formula & space group & theory & remark & result & experimental value \\
\hline
YCuZnP2 & P3m1 & r2SCAN meta-GGA & - & static dielectric constant 25.0 & - \\
ScOI & #129 & r2SCAN+D4, averaged at 300 K & - & mean hole mass 0.59 mₑ & - \\
Cs$_{2}$KLuI$_{6}$ & #225 & r2SCAN+rVV10 & - & formation energy -1.67 eV per atom & - \\
cubic K2SiF6 & Fm-3m & r2SCAN meta-GGA & without LO-TO splitting & highest zone-center phonon frequency 733 cm⁻¹ & highest zone-centre phonon = 722 cm⁻¹ (cubic, powder, infrared and INS) \\
trirutile Li$_{2}$TiF$_{6}$ & - & r2SCAN+rVV10 & - & calculated band gap 5.10 eV & - \\
K$_{2}$TiF$_{6}$ & #164 & r2SCAN+rVV10 & - & bulk modulus 39 GPa & - \\
Rb$_{2}$GeF$_{6}$ & #164 & r2SCAN+rVV10 & - & volume 15.1 Å³ per atom & volume = 15.61 Å³/atom (diffraction) \\
Mg3Zn & P63/mmc & r2SCAN meta-GGA & - & formation energy -0.04 eV per atom & - \\
Ba$_{2}$SbI & #166 & r2SCAN+rVV10 & - & formation energy -1.67 eV per atom & - \\
NaInO$_{2}$ & #166 & r2SCAN meta-GGA & - & change of the mean refractive index with pressure -1.80 10⁻³ per GPa; largest stress-optic coefficient 3.59 per TPa; largest acousto-optic figure of merit for longitudinal sound 1.70 10⁻¹⁵ s³/kg & - \\
Cs3CoF6 & Fm-3m & r2SCAN meta-GGA & - & volume 19.9 Å³ per atom & - \\
K$_{2}$Mg(CO$_{3}$)$_{2}$ & #166 & Boltzmann equation in r2SCAN & - & mean lattice thermal conductivity in r2SCAN at 300 K 2.29 W/(m K); ratio of the best direction's lattice thermal conductivity to the worst's at 300 K by the Boltzmann equation in r2SCAN 1.96; lattice thermal conductivity in its worst direction at 300 K by the Boltzmann equation in r2SCAN 1.40 W/(m K); mean width of the phonons, as a share of their frequency, at 300 K by the Boltzmann equation in r2SCAN 3.8 % & - \\